DFT results

We ran HSE06@PBE on a two-dimensional crystal of BiS3Sb and found that its calculated smallest direct gap is 1.746 eV.

We ran r²SCAN on Ba2NbO6Sc (Pmm2) (biaxial ε∥ = -1.2%, (010) plane) and found that its calculated smallest direct gap is 1.573 eV.

We ran PBE on MgNaSb (P4/nmm) (biaxial ε∥ = -1.2%, (001) plane) and found that its calculated smallest direct gap is 1.139 eV.

When C3O8Sn (C2) (at the lattice parameters of GeC3O8) is calculated with PBEsol, the calculated smallest direct gap is 3.117 eV.

When CoSSb (P2_13) (-0.5% uniaxial deformation along [001]) is calculated with PBE0 (remark: doubtful: the step to a band edge, which was taken from another method's bands, may not hold here), the calculated smallest direct gap is 2.257 eV. When unstrained CoSSb (pararammelsbergite type, Pbca) is measured, the band gap is 0.5 eV (thermal gap, from data above 600 K, resistivity vs temperature).

We ran PBE0@PBE on GeN4Si2 (P2_1/m) (sheared by +3% between the [010] and [100] axes) and found that its calculated smallest direct gap is 5.888 eV.

We ran HSE06@PBE on Al2As3Ga4P3 (Cm) (+3% uniaxial deformation along [010], cell otherwise fixed) and found that its calculated smallest direct gap is 1.399 eV.

We ran HSE06@PBE on CdGeP2 chalcopyrite (-1.5% uniaxial deformation along [100]) and found that its calculated smallest direct gap is 1.603 eV. Experiment gives unstrained CdGeP2 (I-42d) a band gap of 1.8 eV.